ScGaAl2N4 [Cmmm], -1.5% uniaxial strain along [100]; GGA-PBEsol; volume: 9.3 Å³ per atom
rh-In2O3, -1.5% biaxial strain parallel to (11-20); LDA; volume: 12.4 Å³ per atom [expt.: unstrained In2O3 (R-3c): volume = 12.61 Å³/atom (diffraction)]
Ti3Cu4 [I4/mmm], ε_[001] = -0.5%, uniaxial; EAM (force field) (remark: doubtful: it relaxed to a cell whose proportions differ from the given one's by over 8%); lowest optical phonon at the zone centre (negative if imaginary): 98.97 cm⁻¹
Ti3Ir2NiGa3 [P-62m]; GGA-PBEsol; lowest optical phonon at the zone centre (negative if imaginary): 102.3 cm⁻¹
ScSnSbTe4 [R3m]; optPBE-vdW; volume: 32.8 Å³ per atom
hexagonal InFeO3 [P63/mmc], at 12 GPa; r²SCAN (remark: not the ground state); net moment: 0.99 μB per atom
Al4P2AsSb [Pmm2]; mTASK; mean electron mass: 0.27 electron masses
Fe4AlGa3Ge4 [I4mm]; SevenNet-l3i5 (machine-learned potential); bulk modulus: 108 GPa
Hf2InC [R-3m]; r²SCAN+rVV10; energy of formation: -0.83 eV per atom
MoGaB4 [Immm]; GGA-PBEsol; longitudinal speed of sound in a polycrystal: 7.913 km/s; transverse speed of sound in a polycrystal: 4.448 km/s; elastic Debye temperature: 711.5 K
Ti2Rh [I4/mmm], -3% strain along [001], no Poisson relaxation; revTPSS; theoretical band gap: 0.00 eV [expt.: unstrained Ti2Rh (phase not stated): band gap = 0 eV (a metal, no gap)]
Cu2Br3Cl [Pm]; rVV10; density: 4.511 g/cm³; mean distance to the nearest neighbour: 2.406 Å; lattice constant a: 6.815 Å; lattice constant b: 3.480 Å; lattice constant c: 7.004 Å; β of the conventional cell: 117.0 °